{"formula": "TiZrIn", "sg": "P6_3/mmc", "xc": "PET-OMat-S (machine-learned potential)", "cell volume per atom [Å³ per atom]": 20.6}
{"formula": "wurtzite ZnSe", "case": "P = 4 GPa", "xc": "LDA", "cell volume per atom [Å³ per atom]": 20.5, "observed": "ZnSe (P63mc) at ambient pressure: volume 22.39 Å³/atom (diffraction)"}
{"formula": "Zr2CoNi", "sg": "P2_1/m", "xc": "HSE", "cell volume per atom [Å³ per atom]": 16.1}
{"formula": "TeSe3O8", "sg": "Ama2", "xc": "HSE06+D3(BJ)", "cell volume per atom [Å³ per atom]": 14.7}
{"formula": "InAsS3Se", "sg": "P1", "xc": "r²SCAN", "cell volume per atom [Å³ per atom]": 27.4}
{"formula": "Ni2VSi3", "sg": "P-4m2", "xc": "AM05", "cell volume per atom [Å³ per atom]": 13.1}
{"formula": "CrNi", "sg": "P4/mmm", "xc": "GGA-PBEsol", "cell volume per atom [Å³ per atom]": 10.6}
{"formula": "Pt7Ni2", "sg": "P-31m", "case": "P = 2.5 GPa", "xc": "PET-OMat-S (machine-learned potential)", "cell volume per atom [Å³ per atom]": 14.6}
{"formula": "NbIr3", "sg": "Pm-3m", "case": "uniaxially strained by +2% along [110]", "xc": "r2SCAN+D3(BJ)-ATM", "cell volume per atom [Å³ per atom]": 14.9, "observed": "unstrained NbIr3 (Pm-3m): volume 14.72 Å³/atom (diffraction)"}
{"formula": "Pd9Al2Cd", "sg": "P-3m1", "xc": "LDA", "cell volume per atom [Å³ per atom]": 14.4}
{"formula": "SiSSe", "sg": "Cc", "xc": "r²SCAN", "cell volume per atom [Å³ per atom]": 24.5}
{"formula": "BiAlF6", "sg": "R-3", "case": "P = 8 GPa", "xc": "PET-MAD-S 1.6 (machine-learned potential)", "cell volume per atom [Å³ per atom]": 11.6}
{"formula": "Co3Ni", "sg": "Pm-3m", "case": "P = 1.5 GPa", "xc": "r²SCAN", "cell volume per atom [Å³ per atom]": 10.6}
{"formula": "VSi", "sg": "P2_13", "xc": "r²SCAN", "cell volume per atom [Å³ per atom]": 13.1}
{"formula": "TiNbGeC", "sg": "P-3m1", "xc": "r²SCAN", "cell volume per atom [Å³ per atom]": 13.9}
{"formula": "Ca2Cu2SiGe", "sg": "P-6m2", "xc": "PET-OMAD-S (machine-learned potential)", "cell volume per atom [Å³ per atom]": 19.8}
{"formula": "Ta2V2WFe", "sg": "P4mm", "xc": "GGA-PBEsol", "cell volume per atom [Å³ per atom]": 14.5}
{"formula": "Lu3Si2N3O4", "sg": "I-4m2", "xc": "r²SCAN", "cell volume per atom [Å³ per atom]": 10.1}
{"formula": "V2Os", "sg": "P-3m1", "xc": "LDA", "cell volume per atom [Å³ per atom]": 12.9}
{"formula": "Ag2ZnSiO4", "sg": "I-4", "xc": "GGA-PBEsol", "cell volume per atom [Å³ per atom]": 12.8, "observed": "Ag2ZnSiO4 (Pc): volume 12.98 Å³/atom (diffraction)"}
{"formula": "RbICl2", "sg": "P6_3/mmc", "xc": "GGA-PBEsol", "cell volume per atom [Å³ per atom]": 45.8}
{"formula": "LiCuAl2SeTe3", "sg": "P1", "xc": "HSE", "cell volume per atom [Å³ per atom]": 27.0}
{"formula": "Sc3N", "sg": "P6_3/mcm", "xc": "GGA-PBEsol", "cell volume per atom [Å³ per atom]": 18.5}
{"formula": "Fe9Al2Zn", "sg": "P-3m1", "xc": "GGA-PBEsol", "cell volume per atom [Å³ per atom]": 11.6}